{"compound": "ZrN", "space_group": "F-43m", "method": "PW91", "volume [A^3/atom]": 15.4, "experiment": "ZrN (Fm-3m): volume = 11.99 Å³/atom (diffraction)"}
{"compound": "orthorhombic CrLiO₈Tb₄", "space_group": "Cmmm, orthorhombic", "method": "PBE+U", "volume [A^3/atom]": 11.9}
{"compound": "ferroelectric LiNbO₃", "method": "PET-OMAD-S (machine-learned potential)", "volume [A^3/atom]": 10.5, "experiment": "volume = 10.62 Å³/atom (293 K, diffraction)"}
{"compound": "Sr2TiRuO6", "space_group": "P4/mmm", "system": "at 4.5 GPa", "method": "DFT-PBEsol", "remark": "doubtful", "volume [A^3/atom]": 11.6}
{"compound": "rhombohedral GeN₂Zn", "space_group": "R3m, rhombohedral", "method": "DFT-PBE", "volume [A^3/atom]": 12.0, "experiment": "GeN2Zn (Pna21): volume = 11.40 Å³/atom (diffraction)"}
{"compound": "monoclinic ordered SnS₀.₅Te₀.₅", "space_group": "Cm, monoclinic", "system": "uniaxial [100] strain of -1%", "method": "DFT-PBEsol", "volume [A^3/atom]": 27.0}
{"compound": "α-quartz GeO₂", "system": "biaxial ε_∥ = +3%, (0001) plane", "method": "SevenNet-0 (machine-learned potential)", "volume [A^3/atom]": 15.0, "experiment": "unstrained GeO2 (P3121): volume = 13.54 Å³/atom (298 K, diffraction)"}
{"compound": "monoclinic CMnOSi", "space_group": "Cm, monoclinic", "system": "biaxial ε_∥ = +0.75%, (001) plane", "method": "DFT-PBE", "volume [A^3/atom]": 11.4}
{"compound": "cubic O₂Ti", "space_group": "Fm3̄m, cubic", "method": "DFT-PBE", "volume [A^3/atom]": 9.4, "experiment": "O2Ti (P42/mnm): volume = 10.38 Å³/atom (diffraction)"}
{"compound": "tetragonal FeNi₅Pt₂", "space_group": "P4/mmm, tetragonal", "system": "biaxial ε_∥ = +0.75%, (001) plane", "method": "PET-OMat-S (machine-learned potential)", "volume [A^3/atom]": 12.3}
{"compound": "NaMo6Se8", "space_group": "R-3", "system": "+2% biaxial strain in the (10-10) plane", "method": "MACE-MPA-0 (machine-learned potential)", "volume [A^3/atom]": 22.0, "experiment": "unstrained NaMo6Se8 (R-3): volume = 20.66 Å³/atom (300 K, diffraction)"}
{"compound": "monoclinic AsNb₂P₃Ta₂", "space_group": "C2, monoclinic", "system": "uniaxial [010] strain of -2%", "method": "DFT-PBEsol", "volume [A^3/atom]": 15.8}